V2TaSn [Cmcm], on the lattice of Ti2TaSn by HSE (remark: without LO-TO splitting) → top optical phonon 254 cm-1
Sc2HfLi [P4/mmm] by GGA-PBEsol → elastic constant C13 27.56 GPa, elastic constant C33 43.07 GPa, elastic constant C44 25.10 GPa, Poisson's ratio (Hill average) 0.262, longitudinal speed of sound in a polycrystal 3.732 km/s, transverse speed of sound in a polycrystal 2.118 km/s
trigonal Sc2InAlN4 [P3m1] by PET-OMAD-S (machine-learned potential) → lowest optical phonon at the zone centre (negative if imaginary) 76.73 cm⁻¹
orthorhombic Ti2WAl5 [Pmmm] by MS-PBEl → volume 15.7 Å³/atom
hexagonal W3Te4 [P63/m], same cell size and shape as Nb3Te4 by PET-MAD-S 1.6 (machine-learned potential) (remark: without LO-TO splitting) → top optical phonon 210 cm-1
rhombohedral NaYIn2I6 [R3] by GGA-PBEsol (remark: without LO-TO splitting) → top optical phonon 158 cm-1
tetragonal IrAu3 [I4/mmm], same cell size and shape as IrPt3 by r²SCAN → phonon-limited resistivity at 300 K 10.9 μΩ cm
triclinic Ag2LiAsTeSe3 [P1] by r²SCAN → density 5.263 g/cm³, mean distance to the nearest neighbour 2.475 Å, lattice constant a 5.990 Å, lattice constant b 6.138 Å, lattice constant c 7.069 Å, mean distance from Se to its 4 nearest neighbours 2.566 Å
W3VCN [Imm2], -3% biaxial strain in the (010) plane by HSE12s → calculated band gap 0.00 eV
monoclinic CdZn2SeTe2 [P2], -1.2% uniaxial deformation along [010] by PET-OMAD-S (machine-learned potential) → lowest optical phonon at the zone centre (negative if imaginary) 27.09 cm⁻¹
YRhNi2 [C2/m] by HSE12 (remark: doubtful: it relaxed to a cell whose proportions differ from the given one's by over 8%) → volume 15.6 Å³/atom
orthorhombic-II HfO2, ε_biax = +2.4% in the (001) plane by GGA-PBEsol → volume 10.1 Å³/atom; vs measured: unstrained HfO2 (P21/c): volume 11.53 Å³/atom (diffraction)
orthorhombic LaAg3Si2 [Cmmm] by SOGGA → density of states within about 0.2 eV of the Fermi level 0.350 states/eV per atom
NbIr2Cu [P4/mmm] by PET-OMat-S (machine-learned potential) → volume 14.7 Å³/atom
tetragonal VGeP [P4/nmm], same cell size and shape as TaGeP by WC → density of states within about 0.2 eV of the Fermi level 0.384 states/eV per atom
trigonal LaInGa [P3m1] by HSE → bulk modulus 60 GPa
monoclinic SiSe2F5 [C2/m] by HSE06+D3(BJ) → calculated band gap 0.00 eV
rhombohedral Zn4Hg3S6Se [R3m], P = 1 GPa by PET-OMat-S (machine-learned potential) → lowest optical phonon at the zone centre (negative if imaginary) 14.38 cm⁻¹
Na2ZnSnSe2S2 [C2] by PET-OMat-S (machine-learned potential) → volume 27.5 Å³/atom
monoclinic LiH3O2 [C2/m] by HSE06+D3 → lattice constant a 7.272 Å, lattice constant b 8.193 Å, lattice constant c 3.113 Å, density 1.597 g/cm³, mean distance to the nearest neighbour 1.147 Å, β of the conventional cell 109.8 °; vs measured: a = 7.37, b = 8.26, c = 3.19 Å (diffraction, on the paper's own axes), density 1510 kg/m³ (monoclinic, 298 K)
monoclinic In3TeS2 [C2/m] by rVV10 → bulk modulus 26 GPa
cubic Ti4IrPt3Ge4 [P-43m] by r²SCAN → bulk modulus 169 GPa
rhombohedral In2Al2P3As [R3m] by r²SCAN → calculated smallest direct gap 1.354 eV
tetragonal Mo2IrRh [P4/mmm] by r²SCAN → lattice constant a 2.740 Å, lattice constant c 3.894 Å, density 13.83 g/cm³, mean distance to the nearest neighbour 2.740 Å, mean distance from Ir to its 12 nearest neighbours 2.745 Å, mean distance from Rh to its 12 nearest neighbours 2.745 Å
CsLiHfBr4Cl2 [C2] by AM05 (remark: doubtful) → hole mass (harmonic mean over directions) 5.279 m_e
tetragonal Pt4Ni6LiAu [I4/mmm], same cell size and shape as Pt4Pd6LiAu by PBEsol+DMFT → largest lasting moment of a d shell in the paramagnet 0.567 μB, largest instantaneous moment of a d shell 1.076 μB, mass enhancement of the quasiparticles 2.359
rhombohedral Ga5N2P3 [R3m] by LDA (remark: doubtful: it includes the strain energy of another functional's geometry) → energy of formation -0.37 eV/atom
tetragonal CsSr2SbO [P4/mmm] by vdW-DF-C09 → energy of formation -1.62 eV/atom
tetragonal K3NbO4 [I4/mmm] by TASK (remark: doubtful) → hole mass (harmonic mean over directions) 0.790 m_e
triclinic La2GdAl3Te6 [P1] by r²SCAN → volume 28.9 Å³/atom
tetragonal Al4InP4Sb [I-4] by HSE → calculated band gap 2.17 eV
tetragonal TaCu2Al3 [P4/mmm] by GGA-PBEsol → phonon-limited resistivity at 300 K 25.3 μΩ cm